Computed values

| Formula | Symmetry | System | Method | Volume [Å³ per atom] | expt. |
|---|---|---|---|---|---|
| rock-salt LaP | Fm-3m | 8 GPa | PBE+rVV10L | 25.0 | LaP (Fm-3m) at ambient pressure: volume = 27.18 Å³/atom (diffraction) |
| tetragonal MgSnO<sub>2</sub> | P-4m2 | - | MACE-MPA-0 (machine-learned potential) | 15.6 | - |
| δ-TiCu | P4/mmm | - | MACE-MPA-0 (machine-learned potential) | 14.4 | volume = 14.08 Å³/atom (diffraction) |
| fcc Li | - | - | DFT-PBEsol | 20.1 | volume = 21.35 Å³/atom (diffraction) |
| tetragonal K<sub>2</sub>PtBr<sub>4</sub> | P4/mmm | (001) plane strained biaxially by +1% | DFT (r2SCAN) | 34.4 | - |
| B2 ZrRu | Pm-3m | - | PET-OMAD-S (machine-learned potential) | 16.8 | volume = 17.21 Å³/atom (diffraction) |
| Pd | - | 5 GPa | GFN1-xTB (tight binding) | 15.3 | Pd (Fm-3m) at ambient pressure: volume = 14.75 Å³/atom (diffraction) |
| AlAs | - | +0.75% uniaxial strain parallel to [111] | LAK | 23.7 | unstrained AlAs (F-43m): volume = 22.67 Å³/atom (diffraction) |
| delafossite ScCuO2 | R-3m | - | DFT-PBEsol | 12.6 | volume = 12.75 Å³/atom (diffraction) |
| rock-salt PbSe | - | - | DFT (r2SCAN) | 29.5 | volume = 28.71 Å³/atom (diffraction) |
| BeZnSe2 | R3m | +1.5% biaxial strain in the (0001) plane | PET-MAD-S 1.6 (machine-learned potential) | 20.4 | - |
| D022 TiAl<sub>3</sub> | - | - | PET-OMAD-S (machine-learned potential) | 15.6 | - |